formula & space group & case & functional & remark & result & observed \\
\hline
MnAl2Ge & No. 63 & no spin & PBEsol+SOC & doubtful: the average over energy may be far from the value at the Fermi level itself, and can even change the other way & electronic density of states near the Fermi level (within about 0.4 eV) 0.593 states/eV per atom & - \\
Sr3MnN3 & P63/m & -1% biaxial strain in the (0001) plane & r2SCAN & - & electronic density of states near the Fermi level (within about 0.4 eV) 0.412 states/eV per atom; highest spin moment of any atom 1.413 μ_B; E_strain 1.386 meV/atom; average in-plane normal stress (+ tensile, − compressive) -0.975 GPa & - \\
VSn2PtSe8 & P3m1 & - & r2SCAN+rVV10 & - & electronic density of states near the Fermi level (within about 0.4 eV) 0.286 states/eV per atom; spin polarization around the Fermi energy 68.18 %; highest spin moment of any atom 1.693 μ_B & - \\
BaLuP2O8 & No. 164 & at 2 GPa & HSE06 & - & electronic density of states near the Fermi level (within about 0.4 eV) 0.635 states/eV per atom & - \\
MgCr5S8 & No. 216 & - & r2SCAN & - & electronic density of states near the Fermi level (within about 0.4 eV) 0.285 states/eV per atom; spin polarization around the Fermi energy 99.98 %; highest spin moment of any atom 3.332 μ_B & - \\
TaSn3S7Te & No. 156 & - & LDA & - & electronic density of states near the Fermi level (within about 0.4 eV) 0.382 states/eV per atom & - \\
Hf10PdPt & No. 12 & on the lattice of Ti10PdPt & r2SCAN & - & electronic density of states near the Fermi level (within about 0.4 eV) 0.780 states/eV per atom & - \\
VSn2PtTe8 & No. 156 & - & vdW-DF2 & - & electronic density of states near the Fermi level (within about 0.4 eV) 0.645 states/eV per atom; spin polarization around the Fermi energy 31.46 %; highest spin moment of any atom 1.731 μ_B & - \\
MnCu4In & F-43m & spins parallel & PBEsol & - & electronic density of states near the Fermi level (within about 0.4 eV) 0.365 states/eV per atom; spin polarization around the Fermi energy 7.76 %; highest spin moment of any atom 3.799 μ_B & MnCu4In (P63mc): ordered moment = 4.5 μB (for Mn, at 22 K, by neutron diffraction) \\
Ti3NbO8 & No. 65 & - & LDA & - & electronic density of states near the Fermi level (within about 0.4 eV) 0.747 states/eV per atom; spin polarization around the Fermi energy 18.45 %; highest spin moment of any atom 0.116 μ_B & - \\
URe2 & Cmcm & +1% biaxial strain in the (001) plane & r2SCAN & - & electronic density of states near the Fermi level (within about 0.4 eV) 1.502 states/eV per atom; E_strain 3.546 meV/atom; average in-plane normal stress (+ tensile, − compressive) 2.863 GPa & - \\
In2SnGeGa2Se6 & No. 38 & - & LDA & - & electronic density of states near the Fermi level (within about 0.4 eV) 0.379 states/eV per atom & - \\
InRuO3 & No. 62 & - & WC & - & electronic density of states near the Fermi level (within about 0.4 eV) 0.612 states/eV per atom; spin polarization around the Fermi energy -21.51 %; highest spin moment of any atom 0.522 μ_B & - \\
Fe5BGe2 & No. 140 & on the lattice of Fe5BSi2 & r2SCAN & - & electronic density of states near the Fermi level (within about 0.4 eV) 0.586 states/eV per atom; spin polarization around the Fermi energy -61.24 %; shear modulus (VRH average) 101.9 GPa; Young's modulus E in the Hill approximation 269.1 GPa; elastic stiffness c11 390.4 GPa; elastic stiffness c12 232.0 GPa & - \\
La6GeTe3S2 & No. 12 & - & PBEsol & - & electronic density of states near the Fermi level (within about 0.4 eV) 0.478 states/eV per atom & - \\
Ir2CoPt & P4mm & spins parallel & WC & - & electronic density of states near the Fermi level (within about 0.4 eV) 1.169 states/eV per atom; spin polarization around the Fermi energy -14.15 %; highest spin moment of any atom 1.461 μ_B & - \\
W2Ir6SiGe3 & No. 107 & - & r2SCAN & - & electronic density of states near the Fermi level (within about 0.4 eV) 0.476 states/eV per atom & - \\
Y2Pt4PbGa & No. 164 & - & r2SCAN & - & electronic density of states near the Fermi level (within about 0.4 eV) 0.452 states/eV per atom & - \\
RbV2S2O & No. 123 & on the lattice of CsV2S2O & r2SCAN & - & electronic density of states near the Fermi level (within about 0.4 eV) 0.302 states/eV per atom; shear modulus (VRH average) 31.56 GPa; Young's modulus E in the Hill approximation 77.71 GPa; highest spin moment of any atom 1.744 μ_B; polycrystalline Poisson's ratio ν (Hill average) 0.231; polycrystalline P-wave velocity 4.923 km/s & - \\
Mg4Hg2STe5 & No. 156 & - & r2SCAN & - & electronic density of states near the Fermi level (within about 0.4 eV) 0.255 states/eV per atom & - \\
LaCu3O4 & No. 223 & at 12 GPa & HSEsol+SOC & - & electronic density of states near the Fermi level (within about 0.4 eV) 0.289 states/eV per atom & - \\
Co6Sn5Al & No. 65 & no spin & LDA & - & electronic density of states near the Fermi level (within about 0.4 eV) 0.951 states/eV per atom & - \\
Zr7TaSi8 & No. 8 & - & TM & - & electronic density of states near the Fermi level (within about 0.4 eV) 0.348 states/eV per atom & - \\
MnFe5Pt6 & Cmmm & - & r2SCAN & not the ground state & electronic density of states near the Fermi level (within about 0.4 eV) 0.602 states/eV per atom; spin polarization around the Fermi energy -51.63 %; highest spin moment of any atom 4.035 μ_B & - \\
PbTa7O9 & No. 123 & - & rSCAN & - & electronic density of states near the Fermi level (within about 0.4 eV) 0.208 states/eV per atom & - \\
W2MnPtNi2 & No. 99 & - & PBEsol & - & electronic density of states near the Fermi level (within about 0.4 eV) 0.913 states/eV per atom; highest spin moment of any atom 2.678 μ_B & - \\
Ca3Fe2O4Cl2 & No. 139 & on the lattice of Sr3Fe2O4Cl2 & PBEsol & - & electronic density of states near the Fermi level (within about 0.4 eV) 0.336 states/eV per atom; spin polarization around the Fermi energy -63.11 %; highest spin moment of any atom 2.901 μ_B & - \\
Hf4TaNbSe6Te6 & No. 1 & - & HSE06 & - & electronic density of states near the Fermi level (within about 0.4 eV) 0.332 states/eV per atom & - \\
YbRuS3 & Pnma & - & r2SCAN & doubtful: the cells may be in different spin or electronic states, so their differences needn't come from the stated change & electronic density of states near the Fermi level (within about 0.4 eV) 2.307 states/eV per atom & - \\
URuB4 & No. 65 & - & r2SCAN & - & electronic density of states near the Fermi level (within about 0.4 eV) 0.831 states/eV per atom & - \\
Fe5B2Si & No. 140 & at 9 GPa & PBEsol & - & electronic density of states near the Fermi level (within about 0.4 eV) 0.934 states/eV per atom; spin polarization around the Fermi energy -39.14 %; highest spin moment of any atom 1.751 μ_B & - \\
NpGa6 & P4/mmm & - & r2SCAN & - & electronic density of states near the Fermi level (within about 0.4 eV) 0.632 states/eV per atom; highest spin moment of any atom 4.667 μ_B & - \\